NaAuB2Te4 (I422)
functional: PBEsol
formation energy: 0.16 eV per atom

willemite-II Si3N4 (I-43d)
functional: PET-OMAD-S+D3(BJ) (machine-learned potential)
V/N: 9.5 A^3/atom
observed: Si3N4 (P63/m): volume 10.39 Å³/atom (200 K, diffraction)

Pt4S3Se3Te2 (Pm), uniaxial strain ε = +3% along [100]
functional: vdW-DF-C09
computed energy band gap: 0.00 eV

Rh4PbAs (R-3m)
functional: PET-OMat-S (machine-learned potential)
lowest optical-branch frequency at the BZ center (negative for an imaginary mode): 69.13 cm⁻¹

Fe6Co (C2/m), under biaxial strain of -0.8% in the (001) plane
functional: EAM (force field)
V/N: 11.5 A^3/atom

h-BN (P63/mmc)
functional: PBE0
computed smallest direct gap: 5.607 eV
observed: BN (hexagonal (layered), P63/mmc): smallest direct gap 6.42 eV (film, 300 K, photocurrent excitation spectroscopy)

VNbS4 (Cmmm), under biaxial strain of +3% in the (001) plane
functional: PBE
maximum distance from Nb to its first-shell neighbors: 2.587 angstrom
strain perpendicular to the (001) plane: -1.656 %

CaMgZn4As4 (P2/m)
functional: PBEsol
shortest Zn–neighbor distance in the first coordination shell: 2.478 angstrom
maximum distance from Zn to its first-shell neighbors: 2.923 angstrom

Cd2SeTe (P-4m2)
functional: HSE06@PBE
computed smallest direct gap: 1.236 eV

Si2N2O (Cmc21)
functional: PBEsol
formation energy: -1.67 eV per atom
observed: formation enthalpy -887.5 kJ/mol (sinoite, 298.15 K)

WSSe (P-6m2)
functional: HSE06
computed energy band gap: 1.20 eV
observed: WSSe (P3m1): optical gap 1.9 eV (film, 1 layer, 0 K, photoluminescence)

ScInN2 (P4/mmm)
functional: GW (G₀W₀@PBE)
computed energy band gap: 0.77 eV

CaH2O2, 2D form, +3% in-plane biaxial strain
functional: PBE
total energy per atom referenced to zero strain: 6.637 meV atom⁻¹
mean in-plane stress (σxx + σyy)/2 (negative in compression): 1.674 N/m

CsCl-type ZnAg
functional: MACE-MPA-0 (machine-learned potential)
K0: 87 GPa

β-CoAl, under biaxial strain of -1% in the (001) plane
functional: PBE
DOS near EF (about ±0.2 eV): 0.436 states/eV per atom
⟨vF⟩: 3.167 10⁵ m/s
total energy per atom referenced to zero strain: 2.356 meV atom⁻¹
mean in-plane normal stress in the tension-positive convention: -3.002 GPa

GaN, 2D form
functional: revPBE+D3(BJ)
CBM depth below vacuum: 2.99 eV

CdIn (Pmmn), under biaxial strain of -1.5% in the (001) plane
functional: PBEsol
length of lattice vector a: 3.173 angstrom
unit-cell parameter b: 4.338 angstrom
c-axis lattice parameter: 6.629 angstrom
volumetric mass density: 8.270 g/cc
average nearest-neighbor distance: 3.124 angstrom
shortest In–neighbor distance in the first coordination shell: 3.168 angstrom

CuGaO2 (P3m1)
functional: r²SCAN+D3(BJ)
remark: doubtful: it includes the strain energy of another functional's geometry
formation energy: -1.20 eV per atom

HfZrSi2O8 (Pm)
functional: SCAN
remark: doubtful
hole eff. mass (directional harmonic avg.): 3.172 mₑ

Bi3SbTe6, sheet, +2.4% uniaxial strain along a shortest lattice vector, other dimensions held
functional: PBE
CBM depth below vacuum: 4.65 eV

2H-WS2 (P63/mmc), -2.25% uniaxial strain along [11-20]
functional: HSE06@PBE
computed energy band gap: 1.50 eV
observed: unstrained WS2 (P63/mmc): band gap 1.3 eV (approximate)

InGaS2 (P-6m2), uniaxial strain ε = -1.5% along [0001]
functional: PBE+D3(BJ)
remark: without LO-TO splitting
top zone-centre optical mode: 333 cm⁻¹

NbMo4 (R-3m)
functional: PET-OMAD-S (machine-learned potential)
K0: 224 GPa

CuZn3SbO6 (R-3c)
functional: MACE-MPA-0 (machine-learned potential)
remark: without LO-TO splitting
top zone-centre optical mode: 710 cm⁻¹

InAlO3 (R3), under biaxial strain of +1.5% in the (0001) plane
functional: PBEsol
strain perpendicular to the (0001) plane: -0.858 %

KNaF2 (R-3m)
functional: PBEsol
computed smallest direct gap: 6.096 eV

MnAl4O7 (C2/c)
functional: PBE+U
net magnetic moment μ: 0.00 μB per atom

YCl3, 2D form, -1.5% in-plane biaxial strain
functional: PBE
ionization potential: 8.36 eV

SnGeO4 (Cmmm), +3% uniaxial strain along [100]
functional: rigid-ion Morse (force field)
remark: without LO-TO splitting
top zone-centre optical mode: 898 cm⁻¹

GeSi3 (P3m1), under biaxial strain of -3% in the (0001) plane
functional: r²SCAN
hole eff. mass (directional harmonic avg.): 0.230 mₑ
total energy per atom referenced to zero strain: 28.51 meV atom⁻¹
mean in-plane normal stress in the tension-positive convention: -7.670 GPa

Ag2CuAl9 (P4/mmm), under biaxial strain of +2.4% in the (001) plane
functional: r²SCAN
length of lattice vector a: 4.081 angstrom
c-axis lattice parameter: 11.76 angstrom
volumetric mass density: 4.429 g/cc
average nearest-neighbor distance: 2.809 angstrom
shortest Ag–neighbor distance in the first coordination shell: 2.869 angstrom
maximum distance from Ag to its first-shell neighbors: 2.885 angstrom

TaWNbP3 (Cm)
functional: PBEsol+SOC
DOS near EF (about ±0.2 eV): 0.357 states/eV per atom